Simulation summary

formula & space group & case & theory & remark & volume [Å³/atom] & experimental value \\
\hline
In$_2$BP$_2$As & Imm2, No. 44 & - & MACE-MPA-0 (machine-learned potential) & - & 22.0 & - \\
InB$_2$P$_3$ & P$\bar{6}$m2, No. 187 & - & PBE+D3(BJ) & - & 16.0 & - \\
body-centered cubic Ba & - & - & PW91 & - & 62.6 & volume = 63.44 Å³/atom (300 K, diffraction) \\
ordered K$_{1.5}$Na$_{0.5}$TeO$_4$ & P$\bar{3}$m1, No. 164 & - & SevenNet-0+D3(BJ) (machine-learned potential) & - & 17.6 & - \\
GeSb$_2$S$_2$Te$_2$ & R3m, No. 160 & at 4 GPa & LDA & - & 23.3 & - \\
TaCo & P-6m2 & - & LDA & - & 13.7 & - \\
TiNbCN & P4/mmm, No. 123 & - & MACE-MPA-0 (machine-learned potential) & - & 10.5 & - \\
CrMnB$_4$ & Pmmm, No. 47 & - & PBE & not the ground state; doubtful & 7.6 & - \\
ordered W$_{0.5}$Mo$_{0.5}$Si$_2$ & P2, No. 3 & -1% biaxial strain parallel to (001) & PET-OMat-S (machine-learned potential) & - & 13.4 & - \\
SrPbSn$_2$Se$_6$ & P4/mmm, No. 123 & - & PET-OMat-S (machine-learned potential) & - & 30.0 & - \\
SnGe5C2 & P3m1 & - & rev-vdW-DF2 & - & 20.2 & - \\
Li4Ti2SiGeO10 & P-4m2 & - & SevenNet-l3i5 (machine-learned potential) & - & 10.8 & - \\